Computed values

At the r2SCAN+rVV10 level, monoclinic copper germanium sulphide (remark: doubtful: it includes the strain energy of another functional's geometry) shows a heat of formation of -0.46 eV/atom. When Cu2GeS3 (Cc) is measured, the formation enthalpy is -213.7 kJ/mol (298 K, EMF with Cu4RbCl3I2 solid electrolyte). According to MACE-MPA-0 (machine-learned potential), MoMnHgAl9 (space group P-6m2) has a heat of formation of -0.02 eV/atom.